Simulation summary

[PBEsol] ZnHgMg2O4 (Pmmm), antimony replacing magnesium (Sb(Mg)) (site 1 of 2), biaxial ε∥ = +1% on (100), 12.5% Sb: DOS within ~0.4 eV of EF = 0.045 states/eV per atom
[HSE06] TiZrBa2O6 (Pmm2), neutral antisite zirconium on the titanium sublattice (Zr(Ti)), 40 atoms/cell: calculated widest band gap in the vicinity of the Fermi level = 4.008 eV, calculated HOMO-LUMO gap = 4.008 eV; vs lab value: undoped TiZrBa2O6 (alloy, Pm-3m): band gap = 3.3 eV (diffuse reflectance)